First-principles data

V2BaLi2O7 (No. 63) was studied in DFT-r2SCAN, where its maximum site-projected spin moment equals 0.000 μB.
Al3In3N2As4 (No. 156) was studied in DFT-PBEsol, where its a equals 3.856 Å, its lattice parameter c equals 19.43 Å, its crystallographic density Dx equals 4.999 g/cc, its average nearest-neighbor distance ⟨dNN⟩ equals 2.285 Å, its minimum distance from Al to its nearest neighbors equals 1.881 Å and its d_max from Al to its first coordination shell equals 2.460 Å.
Within DFT-r2SCAN, SnCdO3 (No. 62) is found to have a cell volume per atom of 12.2 Å³/atom.
Nb2Ta3C5 (No. 166) ((0001)-plane biaxial strain: -1%) was studied in DFT-r2SCAN, where its cell volume per atom equals 11.1 Å³/atom.
PtK2C2 (No. 164) ((0001)-plane biaxial strain: +2%) was studied in DFT-PBE, where its electron band mass equals 0.26 m_0.
Within HSE06@PBE, GeSiO4 (No. 20) is found to have a calculated smallest valence-to-conduction band gap at the same k-point of 5.944 eV.
In5Cu2Ag5 (No. 156) was studied in rev-vdW-DF2, where its electronic density of states near the Fermi level (within about 0.4 eV) equals 0.348 states/eV per atom.
Within DFT-PBEsol, Ti3TaSi8 (C222) is found to have a cell volume per atom of 14.0 Å³/atom.
Within RPBE+D3, Li3PS4 (No. 121) (under uniaxial strain of -1% in the [110] direction) (remark: doubtful) is found to have a hole eff. mass (directional harmonic avg.) of 1.349 m_0.
Within CHGNet 0.3.0+D3(BJ) (machine-learned potential), 2H-WSe2 (P63/mmc) (+2% uniaxial strain along [11-20]) is found to have a cell volume per atom of 20.2 Å³/atom. In the lab, unstrained WSe2 (P63/mmc) shows a volume of 20.15 Å³/atom (diffraction).
ZnMg5O6 (No. 12) (uniaxially strained by -3.6% along [100], zero transverse strain) was studied in DFT-PBEsol, where its hole eff. mass (directional harmonic avg.) equals 1.764 m_0, its energy difference ΔE with respect to the unstrained lattice equals 13.35 meV per atom and its σ_uniaxial (tensile > 0) equals -13.09 GPa.
cubic SnSrO3 was studied in DFT (LDA), where its cell volume per atom equals 12.9 Å³/atom. In the lab, SnSrO3 (Pnma) shows a volume of 13.13 Å³/atom (diffraction).
Within HSEsol, a 2D sheet of SnSe2 (in the unit cell of SnS2) is found to have a calculated bandgap of 1.16 eV.
Sn2SSe3 (No. 10) ((001)-plane biaxial strain: +2.4%) was studied in PBE+D3(BJ) (remark: doubtful), where its calculated smallest valence-to-conduction band gap at the same k-point equals 0.398 eV.
Within SevenNet-l3i5 (machine-learned potential), Li4SnSiP4 (Amm2) (remark: doubtful: it relaxed to a cell whose proportions differ from the given one's by over 8%) is found to have a lowest Γ-point phonon frequency excluding acoustic modes (imaginary reported as negative) of -71.50 cm^-1.
Within SevenNet-l3i5 (machine-learned potential), Ga4ZnCdO8 (No. 216) is found to have a formation energy from the elements of -1.69 eV atom⁻¹.
Within DFT-HSE06, Fe4N (No. 221) is found to have a net spin moment of 2.19 μ_B/atom. Experiment gives it a saturation moment per atom of 1.76 μB (γ', low temperature).
Within MACE-MPA-0 (machine-learned potential), ZnHgMg2O4 (No. 44) is found to have a Hill shear modulus of 48.71 GPa, a polycrystalline Young's modulus (Hill) of 128.9 GPa, a max. Γ phonon freq. (computed cell) of 513.8 cm^-1 and a total energy with respect to the P4mm configuration with 29% unlike-atom pairs of -3.080 meV per atom.
NaOH (No. 57) was studied in HSE06@PBE, where its calculated smallest valence-to-conduction band gap at the same k-point equals 5.214 eV.
Within PET-OMat-S (machine-learned potential), Pt2VSi3 (No. 26) is found to have a bulk modulus B0 of 169 GPa.
ZnCdTe2 (No. 156) was studied in MACE-MPA-0 (machine-learned potential), where its Hill shear modulus equals 15.19 GPa, its polycrystalline Young's modulus (Hill) equals 40.34 GPa, its C11 equals 60.53 GPa, its C12 equals 32.23 GPa, its C13 equals 22.88 GPa and its C33 equals 74.81 GPa.
Within MACE-MPA-0 (machine-learned potential), Ru2BaSrO6 (No. 123) ((001)-plane biaxial strain: -1.5%) is found to have a cell volume per atom of 12.8 Å³/atom.
Within GW (G0W0 from PBE), wurtzite BP ((0001) plane strained biaxially by +2%, remaining dimensions unchanged) is found to have a calculated smallest valence-to-conduction band gap at the same k-point of 3.477 eV. Experiment gives BP (F-43m) a smallest direct gap of 4.25 eV (film, photo- and electroreflectance).
orthorhombic PtGe was studied in DFT-PBEsol, where its formation energy from the elements equals -0.52 eV atom⁻¹. Experiment gives it a formation enthalpy of -90.79 kJ/mol (direct synthesis calorimetry).